Calculated properties

Ni₃InGa₂ (P6/mmm, No. 191), (0001) surface, alternative slab cut, spin polarization off by r2SCAN meta-GGA => WF 4.35 eV
CdZn₂Sn₃N₆ (C222, No. 21) by HSE06 hybrid DFT => calculated direct band gap 0.82 eV, calculated energy gap including spin-orbit interaction 0.82 eV
ScMgCu4 (F-43m) by r2SCAN meta-GGA => compression modulus 114 GPa
Pd₃Pb₃Bi₄ (Cmcm, No. 63), (010) surface by r2SCAN meta-GGA => γ_surf 0.49 J m⁻²
NiCuSb₂ (Pnnm, No. 58) by r2SCAN meta-GGA => compression modulus 107 GPa
Na₇AuSi₄O₁₂ (P1, No. 1) by r2SCAN meta-GGA => calculated band gap 2.68 eV
KTaW₈Se₆S₁₂ (P6₃/mmc, No. 194) by r2SCAN+rVV10 => E_f -0.89 eV per atom
CaO₃ (Aea2, No. 41), (111) surface by r2SCAN+rVV10 (remark: may be polar) => γ_surf 1.13 J m⁻²
V₄O₉ (C2/m, No. 12), (001) surface by r2SCAN meta-GGA => γ_surf 0.27 J m⁻²
Heusler Co2FeGe (Fm-3m) by r2SCAN meta-GGA => mean atomic volume 11.6 A^3/atom
NaAcTe₂ (R3̄m, No. 166), (0001) surface by r2SCAN+rVV10 => γ_surf 0.38 J m⁻²
FeSi-type OsSi (P2₁3, No. 198) by r2SCANh => mean atomic volume 13.3 A^3/atom [measured: volume 13.22 Å³/atom (diffraction)]
WRu2Os (Cmcm), (001) surface by r2SCAN meta-GGA => WF 4.77 eV
Ni3CuZn4 (Pmm2), (121) surface, no spin by r2SCAN meta-GGA => γ_surf 1.65 J m⁻²
chalcopyrite CuInTe₂ by a fit to the RPA's screening (on r2SCAN's bands) => inverse screening length 1.15 Å⁻¹
Sb₂SeS₂ (R3̄m, No. 166) by r2SCAN+rVV10 => net magnetic moment μ 0.00 μB per atom
Zr₆GeN₂Te (Pmmn, No. 59) by r2SCAN meta-GGA => mean atomic volume 17.6 A^3/atom
LaHfTaO₆ (Pna2₁, No. 33) by evGW0 => calculated band gap 6.76 eV
Co₄IrPd₄ (P6₃/mmc, No. 194) by r2SCAN meta-GGA => E_f 0.02 eV per atom
Cu(HSO₄)₂ (P2₁/c, No. 14) by r2SCAN+U+rVV10 => crystallographic density D_x 3.06 g/cm3
Co₂PtGe₄As₂ (P2₁/c, No. 14) by r2SCAN meta-GGA (remark: the magnetic order is undecided) => net magnetic moment μ 0.00 μB per atom
ordered Sn₀.₁Ge₀.₄Si₀.₅ (I4̄, No. 82), (132) surface by r2SCAN meta-GGA (remark: may be polar) => γ_surf 1.32 J m⁻²
K₂Th₂O₅ (Pnna, No. 52) by r2SCAN meta-GGA => E_f -3.13 eV per atom
Lu₂SiO₅ (P2₁/c, No. 14) by r2SCAN meta-GGA => compression modulus 124 GPa [measured: Lu2SiO5 (C2/c): bulk modulus 135 GPa]
Ra₅Hg₄As₂ (P3̄m1, No. 164) by r2SCAN+D4 => E_f -0.76 eV per atom
Sr4Zn4Ge19 (I-43m), (211) surface by r2SCAN meta-GGA (remark: may be polar) => γ_surf 0.86 J m⁻²
CaPd₃N (Pm3̄m, No. 221), (110) surface by r2SCAN meta-GGA => γ_surf 1.21 J m⁻²
CoGeO4 (I41md) by r2SCAN meta-GGA => crystallographic density D_x 6.05 g/cm3, cohesive energy 4.76 eV per atom, Fermi-level density of states 0.023 per eV per atom
Y₄Rh₃Pt₉ (Pm3̄n, No. 223) by r2SCAN meta-GGA => crystallographic density D_x 14.84 g/cm3, formation energy with respect to competing phases 22 meV atom⁻¹, cohesive energy 6.17 eV per atom, Fermi-level density of states 0.94 per eV per atom
Ni₂Pd₄Cu₃In₃ (P4/mmm, No. 123) by r2SCAN meta-GGA => compression modulus 152 GPa
PbZnTeO₆ (P321, No. 150) by r2SCAN meta-GGA => compression modulus 153 GPa
CaHg2In (Fm-3m) by r2SCAN+rVV10 => compression modulus 50 GPa